{"compound": "tetragonal GdAg2", "space_group": "I4/mmm, No. 139", "method": "r2SCANh", "volume [Å³/atom]": 21.8, "observed": "volume 21.84 Å³/atom (diffraction)"}
{"compound": "half-Heusler TiPtSn", "method": "DFT-PBE", "volume [Å³/atom]": 20.1, "observed": "volume 19.48 Å³/atom (diffraction)"}
{"compound": "monoclinic PbCu2O2", "space_group": "C2/c, No. 15", "method": "DFT-r2SCAN", "volume [Å³/atom]": 15.0, "observed": "volume 15.08 Å³/atom (diffraction)"}
{"compound": "monoclinic NaSmP2S6", "space_group": "P2_1/c, No. 14", "method": "r2SCAN-L", "volume [Å³/atom]": 22.1, "observed": "volume 21.80 Å³/atom (diffraction)"}
{"compound": "monoclinic titanium trisulfide (TiS3)", "space_group": "P2_1/m, No. 11", "method": "PBE0", "volume [Å³/atom]": 20.1, "observed": "volume 18.12 Å³/atom (293 K, diffraction)"}
{"compound": "LiN3", "space_group": "C2/m", "method": "r2SCAN+D3", "volume [Å³/atom]": 10.5}
{"compound": "orthorhombic Ag5SbS4", "space_group": "Cmc2_1, No. 36", "method": "r2SCANh", "volume [Å³/atom]": 21.3, "observed": "volume 20.87 Å³/atom (diffraction)"}
{"compound": "C15 ScCo2", "method": "DFT-PBE", "volume [Å³/atom]": 13.7, "observed": "volume 13.63 Å³/atom (diffraction)"}